With DFT-PBEsol, we obtain for the (11-20) surface of GdY2N3 (P-3m1) (3.4 Å film) an electron affinity χ of 1.87 eV.
Calculations on the (11-20) surface of TaNbC2 (P-6m2) (9.3 Å film) with DFT-PBE yield a workfunction of 4.07 eV.
Calculations on substitutional Cu on the Pd site (Cu_Pd) in LiPd2Sn (Fm-3m) (1 in 16) with DFT-r2SCAN yield an energy of substitution of 1.06 eV.
Calculations on a (0 1 0)-oriented TiMo surface (Cmmm) (9.2 Å film) with WC yield a DOS within ~0.2 eV of EF of 1.111 states/eV per atom.
With HSE06@PBE, we obtain for a two-dimensional crystal of ordered GaSe0.875S0.125 (Cm) (1 layer) (remark: doubtful) an electron affinity χ of 3.47 eV.
With PBE0@PBE, we obtain for ordered Sn0.25Ge0.25Si0.5O2 (C2) a calculated bandgap of 6.12 eV.
With DFT-PBEsol, we obtain for a (11-20)-oriented Si2CGe surface (R3m) (3.5 Å film) an electron affinity χ of 4.19 eV.
Calculations on a (10-10)-oriented Mg4PBr5 surface (P-62m) (13.6 Å film) with PBE0@PBE yield a calculated minimum vertical band gap of 4.127 eV.
Calculations on a two-dimensional crystal of 2H-niobium diselenide (3 layers) with rev-vdW-DF2 yield a DOS within ~0.2 eV of EF of 0.915 states/eV per atom.
With SCAN, we obtain for the (100) surface of GeSc2Te4 (I-4m2) (8.7 Å film) a valence band maximum below the vacuum level of 4.70 eV.
With DFT-PBE, we obtain for Cs2TaCl6 (I4/mmm) (remark: doubtful: the average over energy may be far from the value at the Fermi level itself, and can even change the other way) a DOS within ~0.4 eV of EF of 0.564 states/eV per atom.
With MS2, we obtain for a neutral Hf vacancy (V_Hf) (site 1 of 3) in Hf3Zr3CN5 (Cm) (36-atom cell) a DOS within ~0.4 eV of EF of 0.276 states/eV per atom.
Calculations on Y2SiGeO7 (Cm) with MACE-MPA-0 (machine-learned potential) yield a bulk modulus B0 of 127 GPa.
Calculations on substitutional Ga on the Ge site (Ga_Ge) (next to 3 C and 1 Ge) in Ge2SiC (Cm) (12.5% Ga) with DFT-PBEsol yield a lattice constant a of 12.28 Å, a cell length b of 3.456 Å, a unit cell dimension c of 6.049 Å, an average distance from the dopant site to its 4 nearest neighbors of 2.230 Å and a relative change in volume per atom of -1.010 %.
Calculations on a neutral Zr antisite on the Cu site (Zr_Cu) in TaZrCu (I4mm) (27-atom cell) with DFT-PBEsol yield a DOS within ~0.4 eV of EF of 0.915 states/eV per atom.
Calculations on NiCuSi (F-43m) with revPBE yield an average volume per atom of 13.8 Å^3/atom.
Calculations on a neutral S antisite on the Se site (S_Se) in ordered CdS0.5Se0.5 (Pmn2_1) (32-atom cell) with DFT (LDA) yield an average outward displacement of the defect's nearest neighbors of -0.088 Å and a greatest distance moved by any host atom of 0.090 Å.
With DFT-r2SCAN, we obtain for In substituting for Mg (site 2 of 2) in CdMg2ZnTe4 (Cm) (25% In) (remark: doubtful) a lattice constant a of 16.84 Å.
When PbI2 (R-3m) is measured, the volume is 41.84 Å³/atom (diffraction). Calculations on 6R-PbI2 (R-3m) with r²SCAN+rVV10 yield an average volume per atom of 42.6 Å^3/atom.
Calculations on the (11-20) surface of Ge3C (P-6m2) (9.0 Å film) with DFT-r2SCAN (remark: doubtful) yield a workfunction of 4.52 eV.
With DFT-r2SCAN, we obtain for a neutral Se vacancy (V_Se) (site 1 of 4) in SnSSe (P3m1) (36-atom cell, from the pure elements) (remark: doubtful: it includes the strain energy of another functional's geometry) a defect formation enthalpy ΔHf of 1.44 eV.
With DFT-PBEsol, we obtain for substitutional Al on the Si site (Al_Si) (8-fold site) in Pt3PdGe2Si2 (Pm) (1 in 8) a DOS within ~0.4 eV of EF of 0.254 states/eV per atom.
With DFT-PBE, we obtain for TiMoC2 (R-3m) an average volume per atom of 10.2 Å^3/atom.
With DFT-PBE, we obtain for ordered Hf0.5Zr0.5NbN2 (Pmm2) (remark: doubtful: it includes the strain energy of another functional's geometry) a formation energy referenced to the P-6m2 phases of HfNbN2 and ZrNbN2 of 0.536 meV/atom.